## Sc2InYN4 (C2/m)
r2SCAN meta-GGA results
E_f: -1.6 eV per atom

## PbBiVO5 (P-1), at 5 GPa
r2SCAN meta-GGA results
average volume per atom: 14 Å3/atom

## CuZn2Al (I-4m2)
HSE06 hybrid DFT results
DOS within ~0.2 eV of EF: 0.290 states/eV per atom
⟨vF⟩: 12.25 10⁵ m/s
arithmetic mean of the Voigt and Reuss shear moduli: 9.60 GPa
Hill-averaged Young's modulus: 27.80 GPa
elastic constant C11: 134.9 GPa
elastic constant C12: 57.74 GPa

## CaMgAg4Se8 (No. 82)
r2SCAN meta-GGA results
remark: doubtful: the average over energy may be far from the value at the Fermi level itself, and can even change the other way
DOS within ~0.4 eV of EF: 0.292 states/eV per atom

## GaB2N2As (P3m1)
LAK results
remark: doubtful: it includes the strain energy of another functional's geometry
E_f: -0.1 eV per atom

## BaAgN2 (P4/mmm), on the lattice of BaAgO2
r2SCAN meta-GGA results
computed E_gap: 0.0 eV

## BSiPN4 (No. 146)
PET-OMat-S (machine-learned potential) results
E_f: -0.9 eV per atom

## LaAuSb (No. 186)
r2SCAN meta-GGA results
computed E_gap: 0.0 eV

## Y2S2Se (No. 71)
r2SCAN meta-GGA results
average volume per atom: 28 Å3/atom

## IrCoCu2Al4 (Cmm2)
DFT (PBEsol) results
remark: doubtful
room-temperature resistivity: 23 μΩ-cm

## ordered Cs0.5Rb0.5HBr2 (No. 97)
HSE06 hybrid DFT results
remark: doubtful
harmonic mean of the directional hole effective masses: 1.323 m_e

## cubic perovskite SrNbO3
r2SCAN meta-GGA results
average volume per atom: 13 Å3/atom
expt.: SrNbO3 (Pnma): volume 13.07 Å³/atom (diffraction)

## Li2SiSSe2 (No. 36)
HSE06 hybrid DFT results
softest optical mode frequency at q = 0 (negative if unstable): 62.44 cm-1

## CaCdCu (P4/nmm)
DFT (PBEsol) results
DOS within ~0.2 eV of EF: 0.515 states/eV per atom
arithmetic mean of the Voigt and Reuss shear moduli: 18.42 GPa
Hill-averaged Young's modulus: 49.11 GPa
elastic constant C11: 60.79 GPa
elastic constant C12: 42.25 GPa
elastic constant C13: 40.72 GPa

## CaHgO2 (P63/mmc)
MS0 results
CBM effective mass: 0.60 m_e

## ordered PbS0.25Se0.25Te0.5 (No. 166)
HSE06 hybrid DFT results
computed E_gap: 1.0 eV